TiRuNi₃Co₃ (Amm2) was studied in r²SCAN (remark: doubtful), where its volume equals 11.9 Å³ per atom.

Within r²SCAN, Mn₂CoSi₃ (Cmmm) is found to have a volume of 13.4 Å³ per atom.

ordered Tl₂Se₂.₅Te₀.₅ (I4/m) (at 2 GPa) was studied in PET-OMat-S (machine-learned potential), where its volume equals 27.2 Å³ per atom.

TaWN₂ (P-6m2) was studied in PET-OMat-S (machine-learned potential), where its volume equals 10.7 Å³ per atom.

Ta2GaC MAX phase (P63/mmc) (+1% biaxial strain in the (0001) plane) was studied in PET-MAD-S 1.6 (machine-learned potential), where its volume equals 14.3 Å³ per atom.

In the lab, unstrained C11H13ClN2O (P-1) shows a volume of 9.93 Å³/atom (296 K, diffraction). Within rVV10, C₁₁H₁₃ClN₂O (P-1) (+0.5% uniaxial strain along [100]) is found to have a volume of 9.5 Å³ per atom.

Within HSE, HfS (P6₃/mmc) is found to have a volume of 16.8 Å³ per atom.

NaAlW₂O₈ (P-3m1) was studied in GGA-PBEsol, where its volume equals 14.1 Å³ per atom.